First-principles data

When orthorhombic TaZr₂CN₂ [Imm2, no. 44] is calculated with DFT (PBEsol), the longitudinal sound velocity v_l (polycrystalline) is 7.313 km/s, the polycrystalline shear wave velocity is 4.254 km/s and the Debye temperature (elastic) is 621.4 K. When CsBaCO3F [P-6m2] is calculated with r2SCAN meta-GGA, the lowest Γ-point phonon frequency excluding acoustic modes (imaginary reported as negative) is 68.21 1/cm, the one-third of the trace of the high-frequency dielectric tensor is 2.432, the direction-averaged n(0) is 1.560 and the n_e − n_o is -0.099. We ran PET-MAD-S 1.6 (machine-learned potential) on Cd6S5Se [Pmm2] and found that its formation energy from the elements is -0.82 eV per atom. When rhombohedral LiAgTeBr₆ [R3, no. 146] is calculated with r²SCAN+D3(BJ), the highest Γ-point phonon frequency of the simulation cell is 238.8 1/cm and the mixing enthalpy with respect to R3̄ Ag₂TeBr₆ and R3̄ Li₂TeBr₆ is 3.290 meV atom⁻¹. When monoclinic ZrGe₂S₅Te [Cm, no. 8] is calculated with DFT-LDA, the mixing enthalpy with respect to P31m Ge₃S₅Te and P31m Zr₃S₅Te is 66.37 meV atom⁻¹ and the highest Γ-point phonon frequency of the simulation cell is 370.8 1/cm. When Hf3PbC [Cmcm] is calculated with SCAN+rVV10, the density of states N(E) averaged over approximately E_F ± 0.2 eV is 0.429 states/eV per atom. When rock-salt ZrN [Fm-3m] (-2.4% biaxial strain in the (111) plane) is calculated with MACE-MPA-0 (machine-learned potential), the elastic strain energy is 18.23 meV atom⁻¹ and the mean biaxial stress (tension positive) is -10.23 GPa. We ran DFT-LDA on hexagonal SiP [P6₃mc, no. 186] (remark: doubtful: it includes the strain energy of another functional's geometry) and found that its energy relative to the R3̄m phase is 115.4 meV atom⁻¹. We ran r2SCAN meta-GGA on CuAgV2O6 [R3] and found that its calculated band gap E_g is 0.92 eV. We ran PET-OMAD-S (machine-learned potential) on trigonal InGa₅Sb₆ [P31m, no. 157] and found that its formation energy from the elements is -0.11 eV per atom. When NaCaAt3 [P63/mmc] is calculated with DFT (PBEsol), the volume per atom is 45.6 Å^3/atom. When ScAu2Ga4 [R-3m] is calculated with r2SCAN meta-GGA, the ρ_calc is 9.499 g/cc, the nearest-neighbor distance averaged over all atoms is 2.639 Å, the lattice parameter a is 4.350 Å, the c-axis length is 22.97 Å and the avg. NN distance at the Au site (11 neighbors) is 2.869 Å. We ran HSE06 hybrid DFT on tetragonal ZnWO₄ [I4₁/a, no. 88] and found that its ρ_calc is 7.416 g/cc, its nearest-neighbor distance averaged over all atoms is 1.827 Å, its lattice parameter a is 4.787 Å, its c-axis length is 12.24 Å and its avg. NN distance at the Zn site (8 neighbors) is 2.371 Å. Experimentally, ZnWO4 (P2/c) has a density of 7.87 g/cm³. When NbWSi [Fmmm] (on the lattice of HfWSi) is calculated with r2SCAN meta-GGA, the nearest-neighbor distance averaged over all atoms is 2.604 Å and the avg. NN distance at the Nb site (15 neighbors) is 3.018 Å. We ran B1WC on monoclinic NaAuS₂ [C2/m, no. 12] and found that its calculated band gap E_g is 0.89 eV. When tetragonal Cu₃AsTe₄ [I4̄2m, no. 121] (-2% [100] uniaxial strain) is calculated with r2SCAN meta-GGA (remark: metallic, and in good metals electrons carry most of the heat; the lattice part leaves out scattering by electrons, so may be too high), the lowest Γ-point phonon frequency excluding acoustic modes (imaginary reported as negative) is 56.50 1/cm, the orientation-averaged phonon thermal conductivity at 300 K is 6.259 W/mK, the κ_lat ⊥ c at 300 K is 6.682 W/mK, the lattice thermal conductivity parallel to c (300 K) is 5.415 W/mK and the mean phonon thermal conductivity κ_ph at 300 K, excluding phonon-isotope scattering is 6.362 W/mK. Experimentally, unstrained Cu3AsTe4 (phase not stated) has a thermal conductivity of 5.9 W/(m K) (300 K). When rhombohedral Ca₂Rh₃Pd [R3̄m, no. 166] is calculated with MGGAC, the density of states N(E) averaged over approximately E_F ± 0.2 eV is 0.759 states/eV per atom. We ran SCAN on tetragonal TaAu₃ [P4/mmm, no. 123] and found that its volume per atom is 17.0 Å^3/atom. We ran r2SCAN meta-GGA on rhombohedral In₃GaSbAs₃ [R3m, no. 160] and found that its formation energy from the elements is -0.36 eV per atom. When wurtzite BP (-3.6% [0001] uniaxial strain) is calculated with DFT (PBEsol) (remark: without LO-TO splitting), the ω_max(Γ) is 849 1/cm. Measurements on unstrained BP (zinc blende, F-43m) find a highest zone-centre phonon of 794 cm⁻¹ (300 K, Raman scattering). We ran DFT (PBEsol) on tetragonal MoNi₃ [I4/mmm, no. 139] (same cell size and shape as MoPt₃) and found that its lowest Γ-point phonon frequency excluding acoustic modes (imaginary reported as negative) is -38.34 1/cm. We ran HSE06 hybrid DFT on orthorhombic MgZn₂SeTe₂ [Imm2, no. 44] ([100]–[010] shear strain: +2.25%) and found that its calculated band gap E_g is 2.53 eV. We ran PET-OMAD-S (machine-learned potential) on In2B2P3As [P-4m2] and found that its bulk elastic modulus is 96 GPa. We ran TASK on CdZn3O4 [R3m] (-2.4% biaxial strain in the (11-20) plane) and found that its calculated band gap E_g is 1.29 eV. Experimentally, CdZn3O4 (alloy, P63mc) has a band gap of 2.46 eV (film, near-band-edge luminescence).